Calculated properties

When Cs4IrO4 in C2/m, no. 12 is calculated with Meep, on r2SCAN with the gap of HSE06, the extinction ratio of the wire-grid polariser at a wavelength of 365 nm is 0.3 dB and the transmittance of the wire-grid polariser at a wavelength of 365 nm is 96 %. We ran HSE06 hybrid DFT on Zn3BeSe4 in P-43m, no. 215 and found that its theoretical minimum vertical gap between the valence and conduction bands is 3.05 eV. We ran anisotropic Eliashberg theory in r2SCAN on PtTe in R-3m, no. 166 and found that its Tc within anisotropic Migdal-Eliashberg theory at the r2SCAN level is 0.2 K. Measurements on it find a superconducting temperature of 0.57 K (by resistivity, susceptibility and heat capacity, on single crystals). We ran r2SCAN meta-GGA on the (010) face of CaCu10Zn2 in Fmmm, no. 69 and found that its surface energy γ is 1.32 J m⁻². When Ca2MgWO6 in P21/c is calculated with HSE06 hybrid DFT, the theoretical energy gap is 4.87 eV. We ran r2SCAN meta-GGA on the (10-10) face of ThAl3 in P63/mmc, no. 194 and found that its surface energy γ is 1.26 J m⁻². We ran Ziman's formula (on r2SCAN's electron-phonon coupling, with PBEsol's spin-orbit correction) on YbAuIn in P-62m, no. 189 and found that its relative increase in electron-phonon resistivity with temperature at 300 K in r²SCAN (spin-orbit correction included, if any) is 0.342 % per K. When Sr2Ti6O13 in C2/m, no. 12 is calculated with r2SCAN+U with independent particles and r2SCAN+U's gap, the spread of the absorption onset energy E_onset between polarisations is 0.29 eV, the ε∞ (IPA) is 7.47, the linear absorption coefficient at a wavelength of 589 nm is 4.50 per μm and the theoretical maximum solar cell efficiency for a film 50 nm thick is 11.9 %.